DFT results

Q: What does TPSS give for hexagonal NbS4Ta (P-6m2) ((0001) plane strained biaxially by +0.8%)?
A: The electronic density of states near the Fermi level (within about 0.2 eV) is 0.856 states/eV per atom.

Task: estimate the r²SCAN result for trigonal NbP3Ta2 (P-3m1).
Answer: E_f -0.56 eV per atom

Q: What does GGA-PBE give for monoclinic Ag2NiSn (Pm) ((001) plane strained biaxially by +3.6%)?
A: The electronic density of states near the Fermi level (within about 0.2 eV) is 0.405 states/eV per atom, the strain energy is 13.29 meV/atom and the average in-plane stress (σ_xx + σ_yy)/2 (tensile > 0) is 3.048 GPa.

Task: estimate the GGA-PBE result for quartz (O2Si) (P3221) (uniaxially strained by -3.6% along [0001]).
Answer: average volume per atom 13.1 Å³ per atom
Experiment gives unstrained O2Si (P3221) a volume of 12.58 Å³/atom (298 K, diffraction).

Q: What does r²SCAN give for tetragonal AgGe2Y2 (P4/mbm) ((100) plane strained biaxially by +2%) (remark: doubtful: the average over energy may be far from the value at the Fermi level itself, and can even change the other way)?
A: The electronic density of states near the Fermi level (within about 0.2 eV) is 0.462 states/eV per atom.

Q: What does SevenNet-0 (machine-learned potential) give for triclinic Si3Sn5 (P1) ((001) plane strained biaxially by -2.4%)?
A: The average volume per atom is 26.9 Å³ per atom.

Q: What does rev-vdW-DF2 give for GaIn5P3As3 (P3m1)?
A: The average volume per atom is 27.1 Å³ per atom.

Q: What does PBE0@PBE give for monoclinic SSe3Zr2 (Cm)?
A: The theoretical direct gap E_g,dir is 1.521 eV.

Task: estimate the HSE06@PBE result for LiAgGeO3 (Pmm2).
Answer: theoretical direct gap E_g,dir 2.533 eV

Task: estimate the HSE06 result for As2Se3 (C2/m).
Answer: theoretical VBM–CBM gap 1.03 eV
In the lab, As2Se3 (amorphous) shows an optical gap of 1.7 eV (optical absorption edge).

Q: What does GGA-PBEsol give for trigonal B3GaN2P2 (P3m1)?
A: The average volume per atom is 10.1 Å³ per atom.

Task: estimate the GGA-PBEsol result for hexagonal N2TaV (P-6) (uniaxial strain ∥ [1-100]: +1.5%, transverse dimensions constant).
Answer: strain energy 3.303 meV/atom and uniaxial stress (tension positive) 7.346 GPa

Task: estimate the GGA-PBEsol result for orthorhombic C2NbSi2Ti3 (Pmm2).
Answer: distance from silicon to the furthest atom in its first coordination sphere 3.020 Å

Task: estimate the r²SCAN result for trigonal O4SiSn (P321) (at the lattice parameters of GeSiO4).
Answer: mean distance to the closest neighbouring atom 1.709 Å and average distance from the Sn site to its 4 nearest neighbors 1.898 Å

Q: What does HSE06@PBE give for CdZnTe2 (P3m1) (-0.8% uniaxial strain along [1-100])?
A: The theoretical VBM–CBM gap is 1.54 eV.

Task: estimate the GGA-PBEsol result for orthorhombic Au2BrCl (Amm2).
Answer: E_f 0.07 eV per atom

Task: estimate the PET-OMat-S (machine-learned potential) result for La2FeMnO6 (Fm-3m).
Answer: lowest zone-center optical phonon frequency (negative if imaginary) -208.2 1/cm

Task: estimate the GGA-PBEsol result for CoCu (P-6m2).
Answer: E_f 0.16 eV per atom

Task: estimate the GFN1-xTB (tight binding) result for monoclinic Se8TaTiZr2 (C2/m) ((100) plane strained biaxially by +1.5%) (remark: doubtful: it relaxed to a cell whose proportions differ from the given one's by over 8%).
Answer: average volume per atom 21.7 Å³ per atom

Q: What does SevenNet-0 (machine-learned potential) give for BiScO3 (R3c)?
A: The E_f is -2.42 eV per atom.

Q: What does PBE+D3(BJ) give for BiTaS2Se2 (P3m1)?
A: The a-axis lattice constant is 3.488 Å, the unit-cell edge length c is 12.74 Å, the ρ is 7.572 g cm⁻³, the mean distance to the closest neighbouring atom is 2.661 Å, the minimum distance from Se to its nearest neighbors is 2.630 Å and the distance from selenium to the furthest atom in its first coordination sphere is 2.976 Å.

Q: What does LDA give for hexagonal AsBNb2 (P63/mmc)?
A: The electronic density of states near the Fermi level (within about 0.2 eV) is 0.311 states/eV per atom.

Task: estimate the GGA-PBEsol result for rhombohedral Ga3K2Mg3 (R3m) (+2.25% shear deformation between [11-20] and [1-100]).
Answer: mean distance to the closest neighbouring atom 3.045 Å, minimum distance from Mg to its nearest neighbors 3.047 Å and distance from magnesium to the furthest atom in its first coordination sphere 3.646 Å

Q: What does GGA-PBE give for trigonal BiCl9Rb3Sb (P3m1)?
A: The ρ is 3.082 g cm⁻³, the mean distance to the closest neighbouring atom is 2.843 Å, the a-axis lattice constant is 7.727 Å, the unit-cell edge length c is 9.443 Å and the average distance from the Rb site to its 12 nearest neighbors is 3.869 Å.